Computed values

Formula	Space group	Case	measured	Theory	Remark	Result
orthorhombic CoPd2Te2	Ibam	-	-	r²SCAN+rVV10	-	shear modulus of elasticity 44 GPa; E 119 GPa
trigonal HfGa4C4	P-3m1	-	-	DFT (r2SCAN)	-	bulk modulus B 165 GPa
alpha-germanium selenide	Pnma	-	-	r²SCAN+D4	-	maximum over directions of the lattice thermal conductivity (LTC) at room temperature using r²SCAN with a dispersion correction 9.4 W m-1 K-1
HfTaPd6	P4/mmm	-	-	DFT (r2SCAN)	-	average volume per atom 15.5 A^3/atom
orthorhombic HgCd2Se2S	Cmc2_1	-	-	strained cells' levels (r²SCAN, without spin-orbit coupling)	-	valence-band deformation potential 2.4 eV
orthorhombic HfSnO4	Cmmm	-	-	r²SCAN+U	-	enthalpy of formation -2.91 eV per atom
L12 Mn3Ge	-	double counting: fixed, bands: r2scan, kelvin: 600, wavelength: 5000	-	r²SCAN+DMFT at 600 K with a fixed double counting, paramagnetic, from the conductivity under 0.5 eV	-	plasma energy from the DMFT conductivity integrated up to 0.5 eV 3.66 eV
rhombohedral scandium hydroxide	R-3	-	-	hybrid DFT (HSE06)	-	theoretical minimum direct energy gap 7.22 eV
La3MgO	Pm-3m	-	-	DFT (r2SCAN)	-	bulk modulus B 58 GPa
monoclinic Y4TeS5	C2/m	-	-	Boltzmann equation in r²SCAN	-	relative coherence contribution to the lattice thermal conductivity at room temperature (BTE, r2SCAN) 3.35 %; κ_ph anisotropy (most conductive over least conductive direction) at room temperature in r2SCAN 3.46; lattice thermal conductivity along the least conductive direction at room temperature (r2SCAN) 1.77 W m-1 K-1; mean relative phonon linewidth at room temperature (r2SCAN) 1.4 %; orientation-averaged phonon thermal conductivity at room temperature from r²SCAN Boltzmann transport calculations 3.80 W m-1 K-1
rhombohedral Al2Hf5N3	R-3m	-	-	r²SCAN, intrinsic part, bands filled at 300 K	-	r²SCAN intrinsic SHC for a spin current polarized along its flow direction 88 ħ/e S/cm; σ_SH (r2SCAN) -403 ħ/e S/cm
monoclinic CsNb(PO4)2	C2/m	-	-	HSE06, on the structure from r²SCAN, of the electrons alone, at long wavelengths	-	HSE06 birefringence 0.105; n (HSE06) 1.680
cubic Zr7Te	Fm-3m	-	-	the bands' velocities (r²SCAN, with PBEsol's spin-orbit correction)	-	r²SCAN intraband plasma frequency with spin-orbit coupling correction, if any 4.78 eV
inverse trirutile Cr2WO6	P42/mnm	-	-	Boltzmann equation in r²SCAN	without scattering by spins	κ_L,max/κ_L,min at room temperature (r2SCAN, BTE) 1.04; smallest eigenvalue of the κ_L tensor at room temperature (r2SCAN-BTE) 23.54 W m-1 K-1; r²SCAN-calculated mean κ_ph at room temperature 23.8 W m-1 K-1
RbNb4O5F	P4/mmm	-	-	DFT (r2SCAN)	-	enthalpy of formation -2.54 eV per atom
triclinic Y4NiMn3O12	P-1	-	-	DFT (r2SCAN)	-	total magnetic moment per atom 0.65 μB/atom
orthorhombic ScFe2Si2	Pbcm	-	-	DFT (r2SCAN)	-	enthalpy of formation -0.57 eV per atom
orthorhombic Sr3AsP	Pnma	temperature: 300	-	Boltzmann equation in r²SCAN	-	r²SCAN-calculated mean κ_ph at room temperature 1.68 W m-1 K-1; smallest eigenvalue of the κ_L tensor at room temperature (r2SCAN-BTE) 1.12 W m-1 K-1; κ_L,max/κ_L,min at room temperature (r2SCAN, BTE) 2.08; mean phonon Γ/ω at room temperature (r2SCAN BTE) 1.91 %; relative coherence contribution to the lattice thermal conductivity at room temperature (BTE, r2SCAN) 12.04 %
tetragonal MgCd4Se5	I-4	-	-	r²SCAN+rVV10	-	average volume per atom 27.9 A^3/atom
Bi2NiO6	P42/mnm	-	-	Boltzmann equation in r²SCAN+U	-	proportion of κ_lat due to intermode phonon tunnelling at room temperature (Boltzmann transport, r²SCAN+U) 2.55 %; r2SCAN+U BTE mode-averaged phonon linewidth normalized by frequency at room temperature 1.34 %
triclinic Hf3SnO8 (-112)	P-1	-	-	DFT (r2SCAN)	-	surface formation energy 1.27 J/m²
tetragonal Hf2NbTe2	I4/mmm	-	-	Eliashberg theory (on r²SCAN's linear response, with PBEsol's spin-orbit correction)	-	r2SCAN electronic specific heat coefficient γ, including any spin-orbit correction 7.41 mJ/(mol K²); anisotropic Eliashberg Tc with the r2SCAN functional (incl. SOC correction, if any) 0.2 K; EPC constant λ 0.378; r2SCAN-based isotropic Migdal–Eliashberg critical temperature corrected for spin-orbit interaction where applicable 0.1 K; clean-limit λ_L (r2SCAN, SOC-corrected where applicable) 68 nm; r2SCAN superconducting coherence length in the clean limit, including any spin-orbit correction 3282 nm
tetragonal BaGdSb	I4/mmm	-	-	DFT (r2SCAN)	-	enthalpy of formation -1.05 eV per atom
alpha-uranium trioxide	P-3m1	no spin	UO3 (P-3m1): band gap = 2.26 eV (film, UV-vis spectroscopy)	hybrid DFT (HSE06)	-	theoretical band gap E_g 3.09 eV
alpha-quartz germanium dioxide	P3_121	-	highest zone-centre phonon = 960 cm⁻¹ (Raman)	DFT (r2SCAN)	-	lowest optical phonon frequency at Γ 121 cm⁻¹; maximum phonon frequency ω_max at the Gamma point (no NAC) 945 cm⁻¹
monoclinic Mn2FeSbO6	P2_1/c	-	-	r²SCAN+U	-	mean free path at which the normalized cumulative κ_ph reaches 0.5 at room temperature in r²SCAN+U BTE calculations 17.6 nm; four-phonon contribution to the total scattering rate of heat-carrying phonons at room temperature (BTE, r2SCAN+U) 20.0 %
tetragonal Sr4HfTi3O12	I4mm	-	-	hybrid DFT (HSE06)	-	density 5.78 g/cm3; energy above the convex hull of competing phases 19 meV/atom
TiV3	P4/nmm	-	-	DFT (r2SCAN)	-	enthalpy of formation 0.04 eV per atom
monoclinic CuInW2O8	C2/c	-	volume = 11.68 Å³/atom (diffraction)	DFT (r2SCAN)	-	average volume per atom 11.6 A^3/atom
NbMoB	Cmcm	-	-	DFT (r2SCAN)	-	total magnetic moment per atom 0.00 μB/atom
cubic Zn4Se3S	P-43m	temperature: 600, bands: hse06, carriers: holes, doping: 19	-	r²SCAN's bands fitted to HSE06's (with spin-orbit coupling)	-	E_g used (HSE06+SOC) 2.53 eV
monoclinic Hf6CN5	C2/m	-	-	DFT (r2SCAN)	-	density 13.58 g/cm3; energy above the convex hull of competing phases 11 meV/atom; crystal binding energy relative to isolated atoms 7.60 eV per atom; electronic density of states at the Fermi level N(E_F) 0.25 per eV per atom